Formula	Space group	System	Theory	Remark	Result	experiment
InTl2 intermetallic	I4/mmm	-	DFT-PBEsol	-	lowest optical phonon at the zone centre (negative if imaginary) 31.90 cm⁻¹	-
Al4 C1 S4	Cmc2_1	-	hybrid DFT (HSE06)	-	formation energy -0.90 eV per atom	-
ordered Sn0.125Si0.875C	P-4m2	-	DFT-PBEsol	doubtful	hole mass (harmonic mean over directions) 0.854 m_e	-
calcium lead tungsten oxide CaPbWO6	P312	-	PET-MAD-S 1.6 (machine-learned potential)	-	elastic constant C44 35.79 GPa; Poisson's ratio (Hill average) 0.327; longitudinal speed of sound in a polycrystal 4.656 km/s; transverse speed of sound in a polycrystal 2.362 km/s; elastic Debye temperature 327.6 K	-
MgGaPd2	Fm-3m	-	DFT (LDA)	-	computed band gap 0.00 eV	-
silver tin fluoride AgSnF3	P1	-	DFT-PBEsol	doubtful	hole mass (harmonic mean over directions) 1.273 m_e	-
calcium tin fluoride Ca3SnF2	Cmcm	-	PET-MAD-S 1.6 (machine-learned potential)	without LO-TO splitting	highest zone-center phonon frequency 411 cm⁻¹	-
AgHg2GaTe4	I-42m	-	DFT (r2SCAN)	-	lattice constant a 6.462 Å; lattice constant c 12.66 Å; density 6.843 g/cm³; mean distance to the nearest neighbour 2.714 Å; shortest distance from Te to its first shell of neighbours 2.646 Å; longest distance from Te to its first shell of neighbours 2.840 Å	-
potassium rubidium copper arsenide KRb2Cu3As2	R-3m	-	DFT-PBEsol	-	formation energy -0.23 eV per atom	-
indium telluride InTe	R-3m	-0.8% biaxial strain in the (0001) plane	HSE06+D3(BJ)	-	computed smallest direct gap 1.089 eV	unstrained InTe (tetragonal TlSe-type, I4/mcm): band gap 0.4 eV (77 K, scanning tunnelling spectroscopy)
Pd3Ag	Pm-3m	-	EAM (force field)	-	volume 15.2 Å³ per atom	-
Sb2S2Se	R-3m	-2.25% biaxial strain in the (0001) plane	DFT (LDA)	doubtful: it relaxed to a cell whose proportions differ from the given one's by over 8%	lowest optical phonon at the zone centre (negative if imaginary) 66.16 cm⁻¹	-
Si	Ia-3	+1.5% biaxial strain in the (110) plane	spline MEAM (force field)	-	energy relative to the unstrained cell 7.083 meV/atom; mean in-plane stress, positive in tension 3.424 GPa	-
LaHgHfAs3	P21/m	-	PET-OMat-S (machine-learned potential)	-	elastic Debye temperature 214.9 K	-
Sr4Ag3AuBi4	Cm	-	DFT (r2SCAN)	-	computed band gap 0.00 eV	-
LaPdMnGe2	F222	-	HISS	-	computed band gap 0.00 eV	-